Calculated properties

compound & space group & system & theory & result & observed \\
\hline
Sc-Zr-Pd-Pt compound Sc$_2$ZrPdPt$_2$ & C2/c & ε$_{biax}$ = -1% in the (001) plane & r²SCAN+SOC & mean density of states in a window of roughly ±0.4 eV centred on E$_F$ 0.471 states/eV per atom & - \\
V-Cr compound V$_2$Cr$_3$ & I4/mmm & ε$_{biax}$ = -1% in the (110) plane & r2SCAN & out-of-plane strain ε$_⊥$ for the (110) orientation 1.142 % & - \\
CsVOBrCl$_3$ & P1 & ε$_{biax}$ = -2% in the (100) plane & HSE06 & calculated smallest direct gap 2.122 eV & - \\
MgInAlO4 & R3m & - & PBEsol & Debye temperature from elastic wave velocities 553.6 K & - \\
Li-Ru-Ga compound LiRuGa$_2$ & Fm$\bar{3}$m & - & r2SCAN & cell volume per atom 13.5 Å³/atom & volume = 14.03 Å³/atom (diffraction) \\
In$_2$GeS & R$\bar{3}$m & - & PBEsol & elastic tensor component C$_{13}$ 49.44 GPa; elastic tensor component C$_{33}$ 91.02 GPa; elastic tensor component C$_{44}$ 34.25 GPa; Hill-averaged Poisson ratio 0.386; v$_L$ (polycrystal) 3.645 km/s; transverse sound velocity v$_t$ of the polycrystalline aggregate 1.572 km/s & - \\
NaAlH4 & Cmcm & - & PBEsol & cell volume per atom 12.8 Å³/atom & NaAlH4 (I41/a): volume = 11.92 Å³/atom (diffraction) \\
Pt4Zn & I4/m & - & MS-PBEl & cell volume per atom 14.6 Å³/atom & - \\